Simulation summary

Formula & Space group & System & measured & Functional & Remark & Result \\
\hline
RbLiBr2 & Immm & -0.75% uniaxial strain along [100] & - & DFT-r2SCAN & - & lowest optical-branch frequency at the BZ center (negative for an imaginary mode) 26.37 1/cm; mean electronic dielectric constant ε$_{∞}$ 2.608; direction-averaged n(0) 1.615 \\
MgAlGaSnAs$_{4}$ & I$\bar{4}$ & at 1 GPa & - & DFT-HSE06 & - & a-axis length 5.825 angstrom; cell parameter along the c axis 11.69 angstrom; mass per unit volume 4.517 g/cm³; ⟨d$_{NN}$⟩ 2.497 angstrom; min. Sn–1NN distance 2.595 angstrom; distance from tin to the furthest atom in its first coordination sphere 2.595 angstrom \\
MgPt3O6 & Cmmm & - & - & DFT-PBEsol & without LO-TO splitting & highest-frequency Γ mode without LO–TO splitting 737 1/cm \\
MgMnPt$_{2}$ & Pmmm & ε_[110] = +0.75%, uniaxial & - & AM05 & - & DOS near E$_{F}$ (about ±0.4 eV) 0.364 states/eV per atom; largest on-site spin moment 3.816 μ_B \\
PdCuIn$_{2}$ & P4/mmm & - & - & PET-OMat-S (machine-learned potential) & without LO-TO splitting & highest-frequency Γ mode without LO–TO splitting 160 1/cm \\
Sc$_{6}$O & P$\bar{3}$1m & - & - & DFT-r2SCAN & - & DOS near E$_{F}$ (about ±0.2 eV) 1.440 states/eV per atom \\
RbNaMgO$_{2}$ & C2/c & ε$_{biax}$ = -1.5% in the (001) plane & - & evGW0@r2SCAN & - & calculated energy gap 5.46 eV \\
HgMg$_{3}$O$_{4}$ & P$\bar{4}$m2 & - & - & DFT-r2SCAN & doubtful & m$_{h}$* (harmonic average over directions) 1.414 mₑ \\
AlB$_{3}$N$_{3}$Sb & R3m & - & - & MACE-MPA-0 (machine-learned potential) & - & VRH shear modulus G 55.86 GPa; Young's modulus E in the Hill approximation 154.0 GPa; elastic stiffness c11 366.7 GPa; elastic stiffness c12 179.2 GPa; elastic stiffness c13 103.7 GPa; elastic stiffness c33 397.6 GPa \\
CuSn$_{4}$ & Ccce & - & - & MACE-MPA-0 (machine-learned potential) & - & VRH shear modulus G 9.49 GPa; Young's modulus E in the Hill approximation 26.76 GPa; ν$_{VRH}$ 0.409; longitudinal acoustic velocity (polycrystalline average) 2.915 km s⁻¹; speed of sound (shear waves, polycrystal) 1.144 km s⁻¹; θ$_{D}$ from the mean sound velocity 132.7 K \\
MoCo & P4/mmm & -1% biaxial strain in the (001) plane & - & PET-OMat-S (machine-learned potential) & - & lowest optical-branch frequency at the BZ center (negative for an imaginary mode) 180.5 1/cm \\
InGa$_{3}$AlAs$_{2}$Sb$_{3}$ & Cm & - & - & r2SCAN+rVV10 & - & atomic volume 27.1 Å³/atom \\
RbTaSCl$_{4}$ & C2 & ε$_{biax}$ = -1% in the (010) plane & - & DFT-PBEsol & - & atomic volume 27.3 Å³/atom \\
HfTiTe$_{4}$ & P2/m & - & - & optB88-vdW & - & compression modulus 30 GPa \\
Li2O & Fm-3m & +0.8% uniaxial strain along [110] & unstrained Li2O (Fm-3m): volume = 8.23 Å³/atom (diffraction) & DFT-PBEsol & - & atomic volume 8.0 Å³/atom \\
Mg$_{2}$Zn$_{2}$SSe$_{3}$ & R3m & cell parameters taken from Cd$_{2}$Zn$_{2}$SSe$_{3}$ & - & evGW0@r2SCAN & - & calculated energy gap 3.07 eV \\
ZrSn2S4Se2 & P3m1 & +3% uniaxial strain along [11-20] & - & MACE-MPA-0+D3(BJ) (machine-learned potential) & - & E$_{strained}$ − E$_{unstrained}$ 6.724 meV per atom; uniaxial stress (tension positive) 3.038 GPa \\
GeSi$_{3}$ & R$\bar{3}$ & ε_[0001] = +0.5%, uniaxial & - & SCAN & - & DOS near E$_{F}$ (about ±0.2 eV) 0.062 states/eV per atom \\
Li$_{2}$MgZnN$_{2}$ & R3m & - & - & DFT-PBEsol & - & atomic volume 9.9 Å³/atom \\
Cd$_{4}$Pb$_{2}$Se$_{3}$STe$_{2}$ & C2 & - & - & PBEsol+D3(BJ) & doubtful: it includes the strain energy of another functional's geometry & formation energy from the elements -0.28 eV/atom \\
CaNi4S6O2 & R-3m & - & - & DFT-PBEsol & doubtful: the cell and its end members may not have kept one structure & alloy formation enthalpy from the R$\bar{3}$m parent compounds CaNi$_{4}$O$_{8}$ and CaNi$_{4}$S$_{8}$ 129.3 meV per atom \\
VNb$_{5}$N$_{6}$ & P$\bar{6}$2m & - & - & HSEsol & - & calculated energy gap 0.00 eV \\
La$_{2}$LiCuZn$_{4}$ & Amm2 & - & - & DFT-HSE06 & - & DOS near E$_{F}$ (about ±0.2 eV) 0.364 states/eV per atom \\
Sc$_{3}$Zr & Cmmm & - & - & BLYP & - & atomic volume 24.4 Å³/atom \\
Hf$_{2}$Sn & I4/mmm & - & - & DFT-HSE06 & - & compression modulus 120 GPa \\
La$_{2}$SnTe & R$\bar{3}$m & - & - & DFT-r2SCAN & - & formation energy from the elements -1.43 eV/atom \\
Ag$_{3}$AuO$_{2}$ & R$\bar{3}$m & - & - & DFT-r2SCAN & - & formation energy from the elements -0.17 eV/atom \\
Pt2NiSi6 & P-3m1 & - & - & DFT-r2SCAN & - & DOS near E$_{F}$ (about ±0.2 eV) 0.273 states/eV per atom \\
Ta$_{2}$Nb$_{3}$VN$_{6}$ & P$\bar{6}$m2 & - & - & DFT-r2SCAN & - & atomic volume 10.3 Å³/atom \\
ScGa$_{4}$AlSb$_{6}$ & P3m1 & - & - & DFT-r2SCAN & - & m$_{e}$* 0.45 mₑ \\
MnNi5 & Cmmm & +2.25% shear strain between [100] and [010] & - & MEAM (force field) & without LO-TO splitting & highest-frequency Γ mode without LO–TO splitting 317 1/cm \\
TlCoCl3 & P63/mmc & -2.4% biaxial strain in the (10-10) plane, other dimensions held & - & DFT-PBEsol & - & lowest optical-branch frequency at the BZ center (negative for an imaginary mode) -146.5 1/cm \\